{"formula": "VPtGa", "sg": "I4mm", "case": "(110) surface, 9.8 Å film", "xc": "PBEsol", "density of states within about 0.2 eV of the Fermi level [states/eV per atom]": 0.745}
{"formula": "LaFeO3", "sg": "Pnma", "xc": "PBEsol", "lattice constant a [Å]": 5.377, "lattice constant b [Å]": 7.602, "lattice constant c [Å]": 5.440, "experiment": "a = 5.551, b = 7.854, c = 5.545 Å (powder XRD, on the paper's own axes)"}
{"formula": "SrMgGe", "sg": "Pnma", "case": "(001) surface, 4.2 Å film", "xc": "r2SCAN", "electron affinity [eV]": 1.87}
{"formula": "Ca2Ir2GeSi", "sg": "P4mm", "case": "neutral Ir vacancy, 24-atom cell", "xc": "r2SCAN", "density of states within about 0.4 eV of the Fermi level [states/eV per atom]": 0.470}